Cu2MgGeSe4 in Pc, no. 7; r2SCAN+rVV10; density 5.01 g/cm3; energy above the convex hull of competing phases 32 meV atom⁻¹; atomization energy per atom 3.68 eV/atom
potassium ferrite in I-42d, no. 122; r2SCAN+U; V/N 16 Å3/atom; vs experiment: KFeO2 (Pbca): volume = 15.55 Å³/atom (diffraction)
Cu3MnScHfO6 in P6322, no. 182; HSE; average altermagnetic spin splitting (HSE06) 0.011 eV
Mn-In-Al compound MnInAl2 in I4/mmm, no. 139; r²SCAN; net magnetization 0.0 Bohr magnetons per atom
NaCaOsSiO6 in P21; HSE; calculated band-gap energy 1.8 eV
C5A3 (pentacalcium trialuminate), (110) slab; r²SCAN; specific surface energy 1.3 J/m²
SrSc2SiO6 in C2/c; r²SCAN; density 3.89 g/cm3; energy above the convex hull of competing phases 112 meV atom⁻¹; atomization energy per atom 6.61 eV/atom
SnGe (tin germanide) in Pmma, no. 51, (110) slab; r²SCAN; specific surface energy 0.7 J/m²
MnAlSi (manganese aluminum silicide) in P4/nmm, no. 129, double counting: fixed, bands: pbesol, kelvin: 600; PBEsol+DMFT at 600 K with a fixed double counting; magnetic-ion contribution to the states at the poorer edge of the DMFT gap (0 if there is no gap or a wide band sets it) 0.00 %
CaB2C2 in I4/mcm, no. 140; derived from diffusion Monte Carlo on cohesion (with LDA's fixed nodes) and from the RPA on formation and cohesion (on r2SCAN's orbitals); amount by which the random phase approximation underestimates the cohesive energy 0.43 eV/atom
Na3MoN3 (sodium molybdenum nitride) in C2/m, no. 12; SCAN; density 3.25 g/cm3
VSb2 in I4/mcm; r²SCAN; largest site-resolved magnetic moment 2.14 Bohr magnetons; μ_0M_s 0.00 T; magnitude of the spin polarization at the Fermi level 0.00 %; energy change from FM to the most stable non-FM ordering -68 meV per magnetic atom